DFT results

| Compound | Space group | System | Functional | Atomic volume [Å3/atom] | experimental value |
|---|---|---|---|---|---|
| Ta₂W₂S₇Te | P3m1, No. 156 | - | vdW-DF3-opt1 | 19.3 | - |
| Na₃AlF₆ | I4/mmm, No. 139 | at 10 GPa | MS-PBEl | 12.5 | Na3AlF6 (P21/c) at ambient pressure: volume = 11.72 Å³/atom (diffraction) |